How well do first-principles methods describe CdI2 (P-3m1)?

Band gap
- lab: 3.48 eV (an indirect gap, at 77 K, by optical absorption, on a single crystal)
- calculated, DFT (PBE): 2.43 eV

Cohesive energy
- lab: 126 kcal/mol, or 1.821 eV per atom (CdI2 type)
- calculated, DFT (PBE): 1.72 eV/atom

Formation energy
- lab: -203 kJ/mol, or -0.701 eV/atom (formation enthalpy, CdI2 type)
- calculated, DFT (PBE): -0.593 eV/atom